As measured, NiGa2O4 (alloy, Fd-3m) has a band gap of 3.8 eV (film, spectroscopic ellipsometry). When NiGa2O4 [Imma] is calculated with r2SCAN+U, the computed lowest direct bandgap is 2.82 eV.

We ran hybrid DFT (HSE06) on AuV2S4 [Imm2] and found that its computed lowest direct bandgap is 1.21 eV and its computed SOC-corrected band gap is 0.81 eV.

When antifluorite sodium telluride is calculated with hybrid DFT (HSE06), the computed lowest direct bandgap is 2.93 eV, the computed SOC-corrected band gap is 2.67 eV and the computed SOC-corrected minimum direct gap is 2.67 eV.

When Sr2(CN2)BrCl [Cm] is calculated with hybrid DFT (HSE06), the computed lowest direct bandgap is 5.80 eV and the computed SOC-corrected band gap is 5.35 eV.

We ran r2SCAN+rVV10 on Sn2BrCl3 [C2/m] and found that its computed lowest direct bandgap is 2.76 eV and its computed SOC-corrected band gap is 2.65 eV.

We ran hybrid DFT (HSE06) on Ba3CeNi2O8 [P-3m1] and found that its computed lowest direct bandgap is 3.12 eV.

When MgCl2·H2O [Pnma] is calculated with hybrid DFT (HSE06), the computed lowest direct bandgap is 7.07 eV and the computed SOC-corrected band gap is 7.04 eV.

When Ag2Cr3NbS8 [P2/m] is calculated with hybrid DFT (HSE06), the computed lowest direct bandgap is 0.86 eV.